Simulation summary

Task: estimate the mBEEF result for Fe3Ni (space group Immm) (on the lattice of Fe3Pt).
Answer: net magnetization 2.37 Bohr magnetons per atom

Q: What does PET-OMat-S (machine-learned potential) give for Mg4RuAg3 (space group P4/mmm)?
A: The volume is 17.7 A^3/atom.

Q: What does r²SCAN give for Zr4FeCo (space group I422, tetragonal)?
A: The volume is 18.5 A^3/atom.

Q: What does GGA-PBEsol give for ordered Mg0.5Zn0.5S0.5Se0.5 (space group P6_3mc, hexagonal)?
A: The calculated minimum direct energy gap is 1.909 eV.

Task: estimate the r²SCAN result for TaCr2Mo8 (space group C2/m, monoclinic) (keeping the TaW2Mo8 lattice).
Answer: ⟨dNN⟩ 2.687 Å and Cr-site bond length averaged over the 8 nearest neighbours 2.716 Å

Q: What does r²SCAN give for Hf2V7C6 (space group P1, triclinic)?
A: The density ρ is 7.821 g/cc, the ⟨dNN⟩ is 2.023 Å, the cell parameter a is 5.215 Å, the unit-cell edge length b is 5.215 Å, the unit cell dimension c is 7.292 Å and the average first-shell bond length around the V site is 2.075 Å.

Task: estimate the MVS result for La2STeH2 (space group P-3m1) (+1% uniaxial strain along [1-100]).
Answer: me* 0.40 m₀

Q: What does WC give for Mg6Te5Se (space group C2/m, monoclinic) (uniaxial strain ∥ [010]: -1.2%)?
A: The volume is 25.2 A^3/atom.

Task: estimate the OFR2 result for RuSi2 (space group P4/mmm).
Answer: ΔHf -0.38 eV atom⁻¹
When RuSi2 (phase not stated) is measured, the formation enthalpy is -16 kcal/mol (298 K).

Q: What does MS1 give for A15 V3Pt (space group Pm-3n, cubic) (uniaxial strain ∥ [111]: -2%)?
A: The calculated energy band gap is 0.00 eV.
Experimentally, unstrained V3Pt (Pm-3n) has a band gap of 0 eV (a metal, no gap).

Q: What does SevenNet-l3i5 (machine-learned potential) give for NdScSb (space group I4/mmm, tetragonal)?
A: The volume is 27.6 A^3/atom.

Q: What does GGA-PBEsol give for Ag2VPO6 (space group C2/m, monoclinic) ((100) in-plane biaxial strain of +2%)?
A: The volume is 12.5 A^3/atom.
Experiment gives unstrained Ag2VPO6 (C2/m) a volume of 12.33 Å³/atom (diffraction).

Task: estimate the GAM result for SrPbCu4O6 (space group C2/m, monoclinic) (uniaxial strain ∥ [100]: -3%).
Answer: strain energy per atom 6.450 meV atom⁻¹ and tension-positive uniaxial stress -4.689 GPa

Task: estimate the GGA-PBEsol result for TaV5Rh2 (space group P-4m2, tetragonal) ((001) in-plane biaxial strain of -2%).
Answer: volume 13.4 A^3/atom

Q: What does PET-OMat-S (machine-learned potential) give for PbCd2SSe2 (space group P3m1, trigonal)?
A: The wavenumber of the lowest-lying optical phonon at the Brillouin zone centre (negative if imaginary) is -36.43 cm⁻¹.

Task: estimate the HSE06+D3 result for C22H14 (pentacene) (space group P-1, triclinic) (at a pressure of 1 GPa).
Answer: volume 8.7 A^3/atom
In experiments on C22H14 (P-1) at ambient pressure, the volume is 9.52 Å³/atom (293 K, diffraction).